Calculated properties

PbZn3Te4 (space group P3m1) by PBEsol (remark: doubtful: it includes the strain energy of another functional's geometry) => formation enthalpy -0.28 eV/atom
ordered Zr0.25Ti0.75O2 (space group C222) by PBEsol (remark: doubtful: it includes the strain energy of another functional's geometry) => formation enthalpy -3.22 eV/atom
LaBiAl2O6 (space group Fm-3m) by RPBE => formation enthalpy -2.40 eV/atom
NaLi2F3 (space group P2_1/m) by SevenNet-l3i5 (machine-learned potential) => formation enthalpy -2.87 eV/atom
In4BSc3N8 (space group P3m1) by PET-OMat-S (machine-learned potential) => formation enthalpy -0.53 eV/atom
InAlO3 (space group R3m) by PBEsol => formation enthalpy -2.37 eV/atom
TiPtS4 (space group P2/m) by rev-vdW-DF2 => formation enthalpy -0.90 eV/atom
ordered Sn0.5Ge0.5Se0.75Te0.25 (space group P4/mmm) by SevenNet-0 (machine-learned potential) => formation enthalpy -0.27 eV/atom
Ni6SbSe2 (space group I4mm) by r²SCAN => formation enthalpy -0.19 eV/atom
ordered InAl0.5Ga0.5O3 (space group R3) by BLYP (remark: doubtful: it includes the strain energy of another functional's geometry) => formation enthalpy -2.02 eV/atom
ordered Sn0.1Ge0.2Si0.7 (space group R3m) by LAK (remark: doubtful: it includes the strain energy of another functional's geometry) => formation enthalpy 0.11 eV/atom
ordered K0.5Li0.5NbO3 (space group R3) by PBE => formation enthalpy -2.51 eV/atom
CaLa2SnO6 (space group R-3) by SevenNet-l3i5 (machine-learned potential) => formation enthalpy -2.83 eV/atom
TaMoTe4 (space group P-6m2) by LDA (remark: doubtful: it includes the strain energy of another functional's geometry) => formation enthalpy -0.30 eV/atom
ordered Cd0.25Hg0.25Zn0.5S (space group P3m1), P3m1 order with 30% unlike pairs by PBEsol => formation enthalpy -0.58 eV/atom
Nb2CN (space group P4/mmm) by LDA => formation enthalpy -1.03 eV/atom
SmS (samarium monosulphide) (space group Fm-3m) by PBEsol => formation enthalpy -2.26 eV/atom [measured: formation enthalpy -430.9 kJ/mol (298 K)]
PbSrSn2O6 (space group I-42m) by revPBE (remark: doubtful: it includes the strain energy of another functional's geometry) => formation enthalpy -1.61 eV/atom
Cu3Au-type Ni3Mn by PW91 => formation enthalpy -0.11 eV/atom
ZrAg (space group Pm-3m) by rev-vdW-DF2 (remark: doubtful: it includes the strain energy of another functional's geometry) => formation enthalpy 0.00 eV/atom
ordered AgI0.5Br0.5 (space group P4/mmm) by RPBE (remark: doubtful: it includes the strain energy of another functional's geometry) => formation enthalpy -0.03 eV/atom
TiBiFe2O6 (space group R3) by r²SCAN (remark: not the ground state; doubtful: it includes the strain energy of another functional's geometry) => formation enthalpy -1.95 eV/atom
Sc2GaAl3N6 (space group Cm) by optB88-vdW => formation enthalpy -1.46 eV/atom
stannite-type Cu2HgSiTe4 by PET-OMAD-S (machine-learned potential) => formation enthalpy -0.07 eV/atom